Formula  Symmetry  System  Theory  Result  experiment
TeO$_{3}$  R$\bar{3}$c, #167  +2% uniaxial strain along [0001]  HSE06  computed direct gap E$_{g}$,dir 2.723 eV  -
Sr$_{3}$CaO$_{4}$  Pm$\bar{3}$m, #221  +0.5% uniaxial strain along [001]  mBEEF  computed direct gap E$_{g}$,dir 4.046 eV  -
α-PbO2-type GeO$_{2}$  -  +1.5% biaxial strain in the (001) plane, other dimensions held  HSE06  computed direct gap E$_{g}$,dir 3.613 eV  unstrained GeO2 (rutile, P42/mnm): band gap = 4.68 eV
hexagonal diamond Si  P63/mmc  +1% uniaxial strain along [0001], other dimensions held  HSE12  computed direct gap E$_{g}$,dir 2.111 eV; energy relative to the unstrained structure 1.401 meV per atom; uniaxial stress (tension positive) 2.289 GPa  unstrained Si (Fd-3m): smallest direct gap = 3.45 eV (low temperature)
K$_{3}$AlP$_{2}$  Ibam, #72  +0.8% biaxial strain in the (001) plane  PBEsol  computed direct gap E$_{g}$,dir 0.858 eV  -
Pb$_{3}$CdSSe$_{3}$  Imm2, #44  -  HSE06  computed direct gap E$_{g}$,dir 1.583 eV  -
LuCuSe2  Pnma  -  r2SCAN  computed direct gap E$_{g}$,dir 1.671 eV  -
Y2Si2Se7  C2/m  -  DSH  computed direct gap E$_{g}$,dir 2.204 eV  -
SrZnOTe  P6$_{3}$mc, #186  -  DD-RSH-CAM  computed direct gap E$_{g}$,dir 3.292 eV  -
Cd2ZnSe3  I-4m2  at 1.5 GPa  vdW-DF3-opt1  computed direct gap E$_{g}$,dir 0.708 eV  Cd2ZnSe3 (alloy, P63mc) at ambient pressure: band gap = 1.99 eV (295 K, photoluminescence)
MgZn$_{3}$Te$_{4}$  P$\bar{4}$m2, #115  -  DD-r²SCANH  computed direct gap E$_{g}$,dir 2.778 eV  MgZn3Te4 (alloy, F-43m): band gap = 2.4 eV (UV-vis-NIR transmittance)
Ba2ZrGeO6  Fm-3m  on the lattice of Ba2ZrSnO6  HSE06  computed direct gap E$_{g}$,dir 4.637 eV  -